DFT results

Within GFN1-xTB (tight binding), Ga3InN3Sb (No. 156) (-2.4% (0001) biaxial strain) is found to have an atomic volume of 15.1 Å3/atom.

cubic TiCaO3 was studied in r2SCAN, where its electron effective mass m* equals 0.60 m₀.

Within PBE, wurtzite ZnO (P63mc) is found to have a K0 of 130 GPa. Experiment gives it a bulk modulus of 143 GPa (hexagonal, 293 K, polycrystal average from single-crystal data).

Within PBEsol, AlZr3Hf3Ge (No. 148) (keeping the Hf3Zr3AlSn lattice) is found to have an electronic density of states near the Fermi level (within about 0.4 eV) of 1.142 states/eV per atom.

GaTiLa2O6 (No. 123) (at 10 gigapascals) was studied in r2SCAN+D3(BJ)-ATM, where its highest spin moment of any atom equals 0.368 Bohr magnetons.

Zn2SbBr (No. 166) was studied in PBE, where its E_f equals -0.15 eV atom⁻¹.

Ga6PAs2Sb3 (Pm) was studied in PET-MAD-S 1.6 (machine-learned potential) (remark: without LO-TO splitting), where its highest-frequency Γ mode without LO–TO splitting equals 334 cm^-1.

Within r2SCAN+rVV10, AlPb2TaO6 (Amm2) is found to have a harmonic average of the effective mass of holes over crystal directions of 0.494 m₀.

Within PBE+D3(BJ), 14H-SiC (-1.6% (0001) biaxial strain) is found to have a harmonic average of the effective mass of holes over crystal directions of 0.748 m₀. Experiment gives unstrained SiC (alpha, wurtzite, P63mc) a hole mass of 1 m_e (300 K).

GeSiC2 (P3m1) (+2% biaxial strain in the (0001) plane) was studied in PBEsol, where its lattice parameter along the a axis equals 3.213 Å, its c-axis length equals 10.29 Å, its mass density equals 4.505 g/cm3, its mean nearest-neighbour distance equals 1.929 Å, its shortest bond length from Ge to its first coordination sphere equals 1.972 Å and its maximum first-shell bond length around germanium equals 1.998 Å.

Mn4ScO8 (No. 186) was studied in PBE+U, where its magnetic moment per atom equals 1.15 μB per atom.

OsHf (No. 221) was studied in SCAN, where its electronic density of states near the Fermi level (within about 0.2 eV) equals 0.149 states/eV per atom.

Within PET-MAD-S 1.6 (machine-learned potential), Ti2LaKO6 (No. 123) is found to have an atomic volume of 11.9 Å3/atom.

InSbTe3 (Cm) (at 1 GPa) was studied in PBE+D3(BJ), where its electronic density of states near the Fermi level (within about 0.2 eV) equals 0.291 states/eV per atom.

Within LDA, AlCoMnNb (No. 216) is found to have an atomic volume of 12.4 Å3/atom.

Within PBEsol, AlCuCl4 (No. 65) (at 6 gigapascals) is found to have an atomic volume of 17.9 Å3/atom. In the lab, AlCuCl4 (Pna21) at ambient pressure shows a volume of 25.06 Å³/atom (293 K, diffraction).